Simulation summary

[r2SCAN] CdInS2Cl (space group P2/m, #10): theoretical smallest direct gap = 1.372 eV
[PBEsol] LiO4Cl, freestanding sheet: theoretical smallest direct gap = 6.553 eV
[HSE06@PBE] ZnPb3O4 (space group P4mm, #99): theoretical band gap = 2.3 eV
[PBEsol] Ti4In2NO (space group P-3m1, #164): volume = 14 Å³ per atom
[MACE-MPA-0 (machine-learned potential)] CsRbAgAsCl6 (space group F-43m, #216): shear modulus (Hill average) = 7.83 GPa, Young's modulus (Hill average) = 21.19 GPa, elastic constant C11 = 34.13 GPa, elastic constant C12 = 19.10 GPa, elastic constant C44 = 8.04 GPa, Poisson's ratio (Hill average) = 0.353
[r2SCAN] CoTiNiAl (space group Pmmm, #47) (remark: doubtful: it includes the strain energy of another functional's geometry): energy of formation = -0.5 eV per atom
[PBEsol] PdCo2MnNi4 (space group P-4m2, #115): volume = 11 Å³ per atom
[PBE] InP3O9 (space group Cc, #9), +1.6% biaxial strain in the (001) plane, other dimensions held: mean electron mass = 0.62 electron masses
[MACE-MPA-0 (machine-learned potential)] MgGa2P2 (space group R-3m, #166): energy of formation = -0.4 eV per atom
[revPBE+D3(BJ)] SbSeS (space group C2/m, #12), at 1 GPa: theoretical band gap = 0.5 eV
[revPBE] WTiSe3Te, sheet, -0.75% biaxial strain in its plane (remark: doubtful): work function = 5.3 eV
[PET-OMat-S (machine-learned potential)] HgMgS2 (space group P3m1, #156): energy of formation = -0.8 eV per atom
[SevenNet-l3i5 (machine-learned potential)] SnGe4C (space group C2): lowest optical phonon at the zone centre (negative if imaginary) = 35.15 cm⁻¹
[PBEsol] Pd2Ni6GeSi7 (space group Pm, #6), -2.25% uniaxial strain along [010]: longest distance from Ni to its first shell of neighbours = 2.876 Å, mean transverse strain = 1.055 %
[rVV10] GaB2N2Sb (space group Cm, #8), at 4 GPa: volume = 17 Å³ per atom
[GW (G₀W₀@PBE)] rock-salt NaF (space group Fm-3m), +1% biaxial strain in the (001) plane: theoretical band gap = 10.8 eV [experiment: unstrained NaF (Fm-3m): band gap 11.5 eV (approximate)]
[PBEsol] NaAgO2 (space group C2/m, #12) (remark: without LO-TO splitting): top optical phonon = 579 cm⁻¹
[PBEsol] SrAgMnAs2 (space group I-4m2, #119), on the lattice of SrCuMnAs2: density of states within about 0.2 eV of the Fermi level = 0.335 states/eV per atom, spin polarisation near the Fermi level = 23.72 %, largest spin moment on one atom = 3.432 μB
[r2SCAN] Ga2B2N3As (space group Pmm2, #25), at 2 GPa (remark: doubtful): hole mass (harmonic mean over directions) = 0.380 m_e
[PBEsol] ZnCdGaAl3O8 (space group R3m, #160), +0.75% biaxial strain in the (0001) plane (remark: without LO-TO splitting): top optical phonon = 780 cm⁻¹
[PET-OMat-S (machine-learned potential)] quartz (SiO2) (space group P3_121, #152), +1% biaxial strain in the (11-20) plane: energy relative to the unstrained cell = 0.802 meV/atom, mean in-plane stress, positive in tension = 1.023 GPa
[LDA] WC-type NbN, at 2.5 GPa: density of states within about 0.2 eV of the Fermi level = 0.123 states/eV per atom
[PBE+D3(BJ)] MoReSe4 (space group P-6m2, #187): density of states within about 0.2 eV of the Fermi level = 0.549 states/eV per atom
[PET-OMat-S (machine-learned potential)] Zn6S2Se3Te (space group Cm), -3.6% uniaxial strain along [010], other dimensions held: energy relative to the unstrained cell = 10.02 meV/atom, uniaxial stress, positive in tension = -3.950 GPa
[mBJ] Ga2AlAs2Sb (space group P3m1, #156), +0.5% uniaxial strain along [11-20]: theoretical band gap = 0.6 eV
[PBEsol] SiGe (space group Iba2, #45): volume = 19 Å³ per atom
[rigid-ion Morse (force field)] Zr3GeO8 (space group Immm, #71): volume = 12 Å³ per atom [experiment: Zr3GeO8 (I-42m): volume 10.91 Å³/atom (diffraction)]
[PBE+D3(BJ)] InTaS2Se2 (space group Pm, #6), +1% biaxial strain in the (100) plane: lowest optical phonon at the zone centre (negative if imaginary) = -80.02 cm⁻¹
[PBEsol] Sr2HfZrO6 (space group P4/mbm, #127): energy of formation = -3.5 eV per atom
[PBEsol] Ba2BiNbO6 (space group Pmm2, #25): theoretical smallest direct gap = 2.253 eV [experiment: Ba2BiNbO6 (double perovskite, R-3): smallest direct gap 3.24 eV (film, UV-vis transmission and reflection)]
[LDA] Al3As2Sb (space group P3m1, #156), +1% biaxial strain in the (0001) plane: mean electron mass = 0.19 electron masses
[MACE-MPA-0 (machine-learned potential)] B2NP (space group R3m): shear modulus (Hill average) = 115.1 GPa, Young's modulus (Hill average) = 293.6 GPa, elastic constant C11 = 327.2 GPa, elastic constant C12 = 125.6 GPa, elastic constant C13 = 146.8 GPa, elastic constant C33 = 521.5 GPa